- (100) tetragonal germanium dioxide surface, 13.3 Å thick layer: HSE06@PBE calculated bandgap 3.73 eV [experiment: bulk GeO2 (rutile, P42/mnm): band gap = 4.68 eV (10 K, optical absorption)]
- ZrTiSi2 [P21/m]: PW91 (remark: doubtful: it includes the strain energy of another functional's geometry) formation energy -0.80 eV/atom
- (101) L10 NiFe surface, 10.3 Å thick layer: DFT-LDA (remark: doubtful: it includes the strain energy of another functional's geometry) E_surf 2.94 J/m²
- vanadium aluminum carbide MAX phase, Sn atom occupying an Al lattice site (Sn_Al), site fraction 1/8: rSCAN (remark: doubtful: it includes the strain energy of another functional's geometry) substitutional energy 0.81 eV
- (010) Li2PdO2 surface [Immm], 7.6 Å thick layer: GGA-PBE conduction band minimum below the vacuum level 3.28 eV
- GaBS2 [P-6m2], C atom occupying a B lattice site (CB), (0001) biaxial strain ε_∥ = -1.2% (ordered-cell indexing), 25% C: rev-vdW-DF2 cell parameter a 3.247 angstrom, unit-cell parameter c 14.70 angstrom, mean dopant–nearest-neighbour distance 1.562 angstrom, relative variation of the volume per atom -0.827 %
- HfTaS2Te2 [P2/m]: r2SCAN+rVV10 (remark: doubtful: it includes the strain energy of another functional's geometry) formation energy -1.10 eV/atom
- MgInAlO4 [R3m], neutral O vacancy (next to 3 In and 1 Mg), 28-atom cell: HSE06@PBE calculated widest gap in the density of states around E_F 2.276 eV, calculated HOMO-LUMO gap 2.276 eV